Calculated properties

Compound & Symmetry & System & Method & Result & experiment \\
\hline
AgCuAsO$_{3}$ & No. 7 & - & HSE06 & calculated smallest direct gap 2.612 eV & - \\
KCsTeF$_{6}$ & No. 149 & +3.6% shear strain between [0001] and [11-20] & DD-RSH-CAM & calculated smallest direct gap 8.498 eV; median energy of the optical transitions 15.90 eV & - \\
brannerite-type zinc metavanadate & - & +3% biaxial strain in the (010) plane, other dimensions held & MS1 & calculated smallest direct gap 2.631 eV & unstrained ZnV2O6 (C2/m): smallest direct gap 2.6 eV (powder, diffuse reflectance) \\
LiYBaTe$_{3}$ & No. 11 & - & r2SCAN & calculated smallest direct gap 1.306 eV & - \\